## trigonal MoSSe [P-3m1, No. 164]
HSE06@PBE results
computed energy gap: 1.21 eV
expt.: MoSSe (Janus 1H monolayer, P3m1): optical gap = 1.75 eV (monolayer, 77 K, photoluminescence)

## tetragonal Al10Cu2Co2Ir [P4mm, No. 99], under biaxial strain of +3% in the (001) plane
RPBE results
density of electronic states g(E) within roughly 0.4 eV on either side of the Fermi level: 0.448 states/eV per atom
E(ε) − E(0): 14.45 meV atom⁻¹
mean in-plane stress σ∥ (positive = tensile): 4.766 GPa

## trigonal AlGaNSb [P3m1, No. 156]
r2SCAN results
volume: 19.1 A^3/atom

## cubic Laves phase Cr2Nb
PBE results
density of electronic states g(E) within roughly 0.2 eV on either side of the Fermi level: 1.115 states/eV per atom

## orthorhombic Sn2Pd3Ni3 [Pmm2, No. 25]
PBE results
density of electronic states g(E) within roughly 0.2 eV on either side of the Fermi level: 0.623 states/eV per atom

## monoclinic Pb6SSe3Te2 [Pm, No. 6]
LDA results
volume: 28.2 A^3/atom

## beta-silicon nitride, under biaxial strain of -2.4% in the (0001) plane
PBEsol results
remark: without LO-TO splitting
top zone-centre optical mode: 1077 1/cm
expt.: unstrained Si3N4 (beta, P63/m): highest zone-centre phonon = 1045 cm⁻¹ (ceramic, 300 K, micro-Raman)

## delafossite AgAlO2 [R-3m]
HSE06@PBE results
computed energy gap: 2.82 eV
expt.: optical gap = 3.6 eV (powder, diffuse reflectance)

## trigonal Zn3BeS4 [P3m1, No. 156], under biaxial strain of +2% in the (11-20) plane
PBEsol results
volume: 18.4 A^3/atom

## hexagonal TiSiC2 [P63mc, No. 186]
PBE results
electron effective mass: 0.72 m₀

## Fe3Si [Pm-3m], on the lattice of Fe3Ge
LDA results
magnetic moment: 1.43 μB per atom
expt.: unstrained Fe3Si (Fm-3m): saturation moment per atom = 1.2 μB (saturation magnetization)

## RuCo3Si4 [R3], +1.8% shear strain between [1-100] and [0001]
MACE-MPA-0 (machine-learned potential) results
E(ε) − E(0): 1.424 meV atom⁻¹
shearing stress: 2.226 GPa

## monoclinic NbTaY2O8 [C2, No. 5], +1.5% [010] uniaxial strain
r2SCAN results
volume: 12.4 A^3/atom

## orthorhombic SnNiAgO4 [Imma, No. 74]
r2SCAN results
maximum atom-resolved spin moment: 1.340 μB

## tetragonal In2CO [P4/mmm, No. 123]
PBE+D4 results
remark: doubtful: it includes the strain energy of another functional's geometry
formation energy per atom: -0.05 eV/atom

## zinc blende scandium mononitride
GW (G0W0@LDA) results
computed energy gap: 3.57 eV
expt.: ScN (rock salt, Fm-3m): band gap = 1.2 eV (ARPES)